AlReO4 (space group C2/m) was studied in hybrid DFT (HSE06), where its calculated lowest direct bandgap equals 0.85 eV, its mass per unit volume equals 7.92 g/cm^3 and its energy above the convex hull of competing phases equals 6 meV per atom.
LiPaUO6 (space group C2/m) was studied in DD-r2SCANH with spin-orbit coupling, where its bandgap difference (lowest direct − fundamental, DD-r2SCANH) equals 0.00 eV.
Ba5Fe8Ru2As10 (space group I4/m, #87) (no spin) was studied in DFT (r2SCAN), where its ΔEf equals -0.50 eV per atom.
Within hybrid DFT (HSE06), GaV2O4 (space group I-4m2, #119) is found to have an average altermagnetic spin splitting (HSE06) of 0.130 eV.
Within DFT (r2SCAN), NiAs-type BaO (space group P63/mmc, #194) is found to have a calculated bandgap of 2.90 eV. Experimentally, BaO (Fm-3m) has a band gap of 3.95 eV.
Within r2SCAN+rVV10, h-GaTe is found to have a magnetic moment per atom of 0.00 μB per atom.
Nb5Mn3 (space group Im-3m) (double counting: fixed, bands: pbesol, kelvin: 600) was studied in PBEsol+DMFT at 600 K with a fixed double counting, paramagnetic, where its paramagnetic DMFT band gap equals 0.0 eV, its ratio of the DMFT effective mass to the band mass equals 1.29, its DMFT Sommerfeld coefficient Cel/T per formula unit equals 15.4 mJ/(mol K²), its largest PM-state long-lived site magnetic moment along one axis calculated with DMFT equals 0.28 μ_B and its largest unscreened (instantaneous) local moment along one axis within DMFT equals 1.97 μ_B.
Within DFT (r2SCAN), Ca2SnS4 (space group P21/m) is found to have a mass per unit volume of 3.32 g/cm^3, an energy above the convex hull of competing phases of 242 meV per atom and an E_coh of 4.12 eV per atom. Measurements on Ca2SnS4 (orthorhombic, Pnma) find a density of 2.9256 g/cm³ (calculated from X-ray cell).
Cu6FeO8 (space group Fm-3m, #225) was studied in DFT (r2SCAN), where its calculated bandgap equals 0.00 eV.
CuNiO3 (space group R-3, #148) (double counting: following, bands: r2scan, kelvin: 600) was studied in r2SCAN+DMFT at 600 K, paramagnetic, where its largest PM-state long-lived site magnetic moment along one axis calculated with DMFT equals 0.78 μ_B and its largest unscreened (instantaneous) local moment along one axis within DMFT equals 1.19 μ_B.
Within r2SCAN+rVV10, V3PdSb3 (space group Ama2, #40) is found to have a mass per unit volume of 7.61 g/cm^3, an energy above the convex hull of competing phases of 77 meV per atom, an E_coh of 4.20 eV per atom and a N(EF) of 0.55 per eV per atom.
Zn2MoO5 (space group Ama2, #40) was studied in DFT (r2SCAN), where its calculated bandgap equals 1.56 eV.
CoZr3S6 (space group Cm, #8) was studied in DFT (r2SCAN), where its mass per unit volume equals 4.22 g/cm^3 and its energy above the convex hull of competing phases equals 31 meV per atom.
Within DFT (r2SCAN), VMo(211) surface (space group Fd-3m, #227) is found to have a vacuum work function of 3.99 eV.
AsF5(0001) surface (space group P63/mmc, #194) was studied in r2SCAN+rVV10, where its surface energy γ equals 0.15 J/m².
Ti2Mo3Al5 (space group C2/m, #12) was studied in DFT (r2SCAN), where its mass per unit volume equals 5.61 g/cm^3, its E_coh equals 4.76 eV per atom and its N(EF) equals 0.426 per eV per atom.
Within DFT (r2SCAN), the (111) surface of CaF2 (space group Fm-3m) is found to have an ionization energy of 8.50 eV. As measured, CaF2 (Fm-3m) has an ionisation energy of 11.96 eV (printed as work function, Fermi energy plus half the gap).
Within DFT (r2SCAN), VCoSi (space group Pnma, #62) is found to have a mass per unit volume of 6.41 g/cm^3, an energy above the convex hull of competing phases of -32 meV per atom and an E_coh of 5.24 eV per atom.
InGa2Ge3 (space group P6/mmm) was studied in DFT (r2SCAN), where its ΔEf equals 0.24 eV per atom.
Within r2SCAN+U, MnFe2O4(210) surface (space group P4122, #91) is found to have a surface energy γ of 1.22 J/m².
Within DFT (r2SCAN), MnWN2 (space group P63/mmc, #194) is found to have a magnetic moment per atom of 0.00 μB per atom.
Within hybrid DFT (HSE06), NaCaGd2Y3O5Br2Cl4 (space group Cm) is found to have a volume per atom of 22.4 Å3/atom.
Within DFT (r2SCAN), the (041) surface of Cu2Au5Al (space group Pbam) is found to have a vacuum work function of 4.98 eV.
Au4PCl (space group P-1, #2) was studied in r2SCAN+rVV10, where its magnetic moment per atom equals 0.00 μB per atom.